NaFe3AlSi (Immm) by DFT-PBE -> formation enthalpy 0.0 eV per atom
ordered ZrGe0.75Sn0.25 (P3m1) by DFT-PBE (remark: doubtful: it includes the strain energy of another functional's geometry) -> formation enthalpy -0.1 eV per atom
Dy3FeGaSe7 (P63) by DFT-PBE -> formation enthalpy -1.6 eV per atom
Co3Pd2Si10 (C2/m) by DFT (r2SCAN) -> formation enthalpy -0.3 eV per atom
SrSc2B2O7 (R32) by DFT-PBEsol -> formation enthalpy -3.0 eV per atom
ScNbP2 (Pmc21) by DFT (r2SCAN) -> formation enthalpy -1.0 eV per atom
ordered Sn0.5Ge0.25Si0.25O2 (I-4) by DFT (r2SCAN) -> formation enthalpy -2.0 eV per atom
AlB2-type CaGa2 (P6/mmm) by DFT (r2SCAN) -> formation enthalpy -0.6 eV per atom; vs lab value: CaGa2 (P63/mmc): formation enthalpy -116 kJ/mol (give or take 0.05, at 298 K, by liquid-gallium solution calorimetry)
6H-SiC (P63mc) by PBE+D3 -> formation enthalpy -0.3 eV per atom; vs lab value: formation enthalpy -65.2 kJ/mol (6H, 298 K)
Tm2Cr15Co2 (R-3m) by DFT-PBE -> formation enthalpy 0.2 eV per atom
ordered PbS0.5Se0.5 (Amm2) by DFT (LDA) -> formation enthalpy -0.5 eV per atom
LiAgS (P4/nmm) by DFT-PBEsol -> formation enthalpy -0.6 eV per atom
MgCuAsBr (P4/mmm) by PBEsol+D3(BJ) (remark: doubtful: it includes the strain energy of another functional's geometry) -> formation enthalpy -0.3 eV per atom
SrTiNi2Sb2 (R3m) by DFT-PBE -> formation enthalpy -0.6 eV per atom
ordered Al0.25Ga0.75P0.5Sb0.5 (Cm) by DFT-PBE (remark: doubtful: it includes the strain energy of another functional's geometry) -> formation enthalpy 0.0 eV per atom
TiCoSi (P-62m) by DFT (LDA) (remark: doubtful: it includes the strain energy of another functional's geometry) -> formation enthalpy -0.9 eV per atom
ordered AlSe0.75S0.25 (P3m1) by r2SCAN+D4 -> formation enthalpy -0.9 eV per atom
TiMoCo2 (Fm-3m) by PET-OMat-S (machine-learned potential) -> formation enthalpy -0.1 eV per atom
HfZr4C2N3 (R-3m) by DFT-PBEsol -> formation enthalpy -1.8 eV per atom
BeZn3O4 (I-42m) by AM05 (remark: doubtful: it includes the strain energy of another functional's geometry) -> formation enthalpy -1.7 eV per atom
PdPbBi (I4mm) by rVV10 (remark: doubtful: it includes the strain energy of another functional's geometry) -> formation enthalpy -0.2 eV per atom
Ba2LaTi3O8 (P4/mmm) by DFT-PBEsol (remark: doubtful: it includes the strain energy of another functional's geometry) -> formation enthalpy -3.1 eV per atom
BaCuIrAs2 (I-4m2) by DFT (r2SCAN) -> formation enthalpy -0.6 eV per atom
GeIn2STe3, 2D form by DFT (LDA) -> formation enthalpy -0.2 eV per atom